First-principles data

With B3LYP, we obtain for GaAlN2 (space group P3m1) an atomic volume of 11.1 A^3/atom.
With r2SCAN+U, we obtain for Ta2V4O9 (space group P321) an E_f of -2.67 eV atom⁻¹.
With DFT-HSE06, we obtain for Cs2Mo3O10 (space group C2/c, no. 15) a total magnetic moment per atom of 0.00 μ_B/atom.
Calculations on B2O3 (space group Imm2, no. 44) with DFT-r2SCAN yield an E_f of -2.48 eV atom⁻¹. As measured, B2O3 (phase not stated) has a formation enthalpy of -1270 kJ/mol (from combustion enthalpy of the element).
Calculations on Ba2Ge (space group Fm-3m, no. 225) (start: HSE06) with G₀W₀@HSE06 (with r2SCAN's spin-orbit coupling added) yield a minimum direct G0W0 band gap with spin-orbit coupling (HSE06 starting point) of 0.54 eV and a G0W0+SOC offset of the lowest direct gap above the band gap (HSE06 starting point) of 0.00 eV.
Calculations on Mg2SeS (space group P-4m2, no. 115) with r2SCAN+rVV10 yield an atomic volume of 24.2 A^3/atom.
Calculations on Cs4OCl2 (space group Cmmm) with r2SCAN+rVV10 yield a calculated E_gap of 1.42 eV.
Calculations on Ba4Al4Ge3Si (space group P6_3/mmc, no. 194) with r2SCAN+rVV10 yield a total magnetic moment per atom of 0.00 μ_B/atom.
With r2SCAN+rVV10, we obtain for the (2-1-14) face of Bi2Mg6Al3SbTe6 (space group P31m, no. 157) a γ_surf of 0.51 J/m².
With r2SCAN+rVV10, we obtain for Sn2SiS4 (space group P2_1, no. 4) a compression modulus of 25 GPa.
With full matrix elements in PBEsol, on HSE06's bands, we obtain for GaSiAsSe (space group P-6m2) a hole mobility calculated with full matrix elements of 310 cm²/(V s).
With r2SCAN+rVV10, we obtain for GaAlSb2 (space group R3m) a compression modulus of 57 GPa.
Calculations on Zr2Si (space group I4/mcm, no. 140) with DFT-r2SCAN yield a modulus of elasticity in shear of 96 GPa and a Young's modulus E of 232 GPa.
With DFT-r2SCAN, we obtain for Bi3SbO7 (space group P-1, no. 2) an atomic volume of 15.0 A^3/atom. Measurements on it find a volume of 14.88 Å³/atom (diffraction).
With DFT-r2SCAN, we obtain for LiPd2Be15 (space group P3m1, no. 156) a compression modulus of 129 GPa.
With DFT-HSE06, we obtain for K2AgGaAs2 (space group Ibam) (temperature: 300) a HSE06 κ_ph(300 K) along the crystallographic c axis from the Peierls–Boltzmann equation of 1.08 W/m·K.